According to GGA-PBEsol, NiAl3 (#221) has a volume of 13.8 Å³ per atom.

According to PET-OMAD-S (machine-learned potential), W3Ta2Ti (#10) has a volume of 16.2 Å³ per atom.

At the GGA-PBE level, L10 MnGa (P4/mmm) shows a volume of 13.4 Å³ per atom.

According to GGA-PBE, Nb2Pb4AlScO12 (#38) has a volume of 13.4 Å³ per atom.

At the r²SCAN level, zinc blende aluminium phosphide (#216) shows a volume of 20.5 Å³ per atom.

At the GGA-PBEsol level, Nb2LiNaO6 (#146) shows a volume of 11.4 Å³ per atom.

According to GGA-PBE, AlIn2As3 (#119) has a volume of 27.4 Å³ per atom.

According to MACE-MPA-0+D3(BJ) (machine-learned potential), ZrTiHf2S8 (#10) has a volume of 21.0 Å³ per atom.

At the SevenNet-0+D3(BJ) (machine-learned potential) level, LiCsH2O2 (#6) shows a volume of 15.5 Å³ per atom.

According to GGA-PBE, L12 Pd3Sn (Pm-3m) has a volume of 16.5 Å³ per atom. When it is measured, the volume is 15.61 Å³/atom (diffraction).

At the GGA-PBE level, Hf2Ge3SiN8 (#6) shows a volume of 13.8 Å³ per atom.

According to PBE+D3(BJ), GaInSe2 (#186) has a volume of 26.9 Å³ per atom.